Simulation summary

Crystal & Space group & Case & experimental value & Method & Remark & Result \\
\hline
Mn3Si & Fm-3m & - & - & PBEsol+DMFT & - & largest lasting moment of a d shell in the paramagnet 2.231 μB; largest instantaneous moment of a d shell 2.704 μB \\
TiNbCo$_6$ & Fm-3m & neutral Nb vacancy, 32-atom supercell & - & r2SCAN & - & density of states within about 0.4 eV of the Fermi level 0.774 states/eV per atom; spin polarisation near the Fermi level -83.71 %; net spin moment of the cell 22.94 μB; largest spin moment on one atom 1.501 μB \\
Rh$_2$Sb & Pnma & neutral Sb vacancy, 24-site supercell, μ_Rh at the Rh-rich limit & - & OFR2 & doubtful: it includes the strain energy of another functional's geometry & defect formation energy 2.6 eV \\
In$_2$GaTe$_2$Se & Imm2 & - & - & r2SCAN & - & energy of formation -0.4 eV/atom \\
Ca$_2$Pd$_2$Si & Fdd2 & neutral Pd antisite on the Ca site, 30-atom host supercell, chemical potentials taken from the elemental phases & - & PBEsol & - & defect formation energy 1.2 eV \\
YCuPb & - & slab model of the (10-10) surface, thickness t ≈ 8 Å & - & MS0 & - & work function 4.4 eV \\
Co2Pt2Ni3 & C2/m & - & - & PBEsol & - & net moment 0.9 μB/atom \\
Mn$_4$Ga$_4$Al$_3$In & Imm2 & - & - & r2SCAN & doubtful & shear modulus (Hill average) 57.12 GPa; Young's modulus (Hill average) 139.3 GPa; highest zone-centre vibration of the computed cell 366.0 cm⁻¹; energy of mixing from MnGaAl and MnGaIn in the Amm2 structure 20.56 meV/atom; Poisson's ratio (Hill average) 0.220; longitudinal speed of sound in a polycrystal 5.301 km/s \\
Zr$_8$Zn$_2$CdInC$_4$ & Imm2 & - & - & r2SCAN & - & energy of formation -0.7 eV/atom \\
Ti$_4$MnSe$_8$ & I-4m2 & neutral Ti vacancy, 26-atom supercell & - & PBEsol+DMFT & - & largest lasting moment of a d shell in the paramagnet 4.300 μB; largest instantaneous moment of a d shell 4.367 μB \\
In$_6$GaBi & P4/mmm & Hg replacing In (next to 4 Ga and 8 In), substitution level 1/24 & - & LDA & doubtful: it includes the strain energy of another functional's geometry & substitution energy -0.2 eV \\
Ag$_2$Al & P2$_1$/m & (010) surface, film 10.4 angstroms in thickness & - & r2SCAN & - & work function 4.1 eV \\
Sr$_2$Pt$_4$CuAl$_3$ & P-4m2 & Ni replacing Cu, substitution level 1/4 & - & OFR2 & doubtful: it includes the strain energy of another functional's geometry & substitution energy 0.3 eV \\
NbW$_3$S$_3$Se$_5$ & P3m1 & neutral Nb antisite on the W site (site 3 of 3), 36-atom supercell & - & LDA & - & density of states within about 0.4 eV of the Fermi level 0.357 states/eV per atom \\
CaBi2O4 & Fdd2 & (110) surface, 8.2 Å film & - & HSE06 & doubtful: it includes the strain energy of another functional's geometry & surface energy 0.1 J/m2 \\
YRhAu$_2$ & I-4m2 & (100) surface, film 8.3 angstroms in thickness & - & PBEsol & - & work function 3.8 eV \\
ordered Ta$_{0.125}$Nb$_{0.875}$ & I4/mmm & (100) surface, film 9.2 angstroms in thickness & - & r2SCAN+SOC & - & density of states within about 0.2 eV of the Fermi level 1.308 states/eV per atom \\
BaCu2In & P63/mmc & (10-10) surface, 7.8 Å film & - & r2SCAN & - & mean distance to the nearest neighbour 2.674 Å; distance between the film's outermost nuclei 6.768 Å; shortest distance between two atoms 2.498 Å \\
CZTS (Cu$_2$ZnSnS$_4$) & Pmc2$_1$ & - & Cu2ZnSnS4 (I-4): volume = 20.02 Å³/atom (293 K, diffraction) & PBEsol & - & volume 19 Å³/atom \\
CuAu$_2$Te$_4$ & C2/m & neutral Cu vacancy, 28-atom supercell & - & PBEsol & - & mean outward shift of the defect site's first shell of neighbours -0.071 Å; largest shift of a host atom 0.094 Å \\
SrHfP$_2$O$_8$ & C2/m & As replacing P, substitution level 1/6 & - & HSE06 & - & theoretical widest gap near the Fermi level 6.552 eV; theoretical gap between filled and empty levels 6.552 eV \\
Zr2V3Al & R-3m & - & - & PBEsol & - & energy of formation -0.1 eV/atom \\
Ca$_2$CuF$_8$ & C2/m & (100) surface, film 8.9 angstroms in thickness & - & r2SCAN & - & surface energy 0.6 J/m2 \\
Cs2NbCl4I2 & I4/mmm & (100) surface, 11.6 Å film & - & HSE06 & - & density of states within about 0.2 eV of the Fermi level 0.571 states/eV per atom \\
Heusler TaCo$_2$Al & - & Re replacing Ta, substitution level 1/8 & - & SOGGA11 & doubtful: it includes the strain energy of another functional's geometry & substitution energy 1.6 eV \\
Hf$_2$SnGeO$_8$ & Pmmm & - & - & HSE06 & - & theoretical widest gap near the Fermi level 3.414 eV; theoretical gap between filled and empty levels 3.414 eV \\
Bi2O2S & Pnnm & - & - & r2SCAN & - & volume 18 Å³/atom \\
Hf3TiN4 & P4/mmm & C substituting for N (next to 2 Hf and 4 Ti), 1 in 16 & - & HSEsol & - & density of states within about 0.4 eV of the Fermi level 0.268 states/eV per atom \\
Ni6Fe4CoPt & P1 & - & - & EAM (force field) & - & volume 11 Å³/atom \\
ZrTa2WC4 & I-4m2 & - & - & PET-MAD-S 1.6 (machine-learned potential) & - & shear modulus (Hill average) 142.6 GPa; Young's modulus (Hill average) 363.9 GPa; elastic constant C11 606.8 GPa; elastic constant C12 103.4 GPa; elastic constant C13 95.70 GPa; elastic constant C33 634.4 GPa \\
TaRhNiZn & I-4m2 & - & - & PBEsol & - & volume 13 Å³/atom \\
magnesium boron nitride (Mg$_3$BN$_3$) & P4/mmm & (110) surface, film 8.7 angstroms in thickness & - & TPSS & doubtful: it includes the strain energy of another functional's geometry & surface energy 0.7 J/m2 \\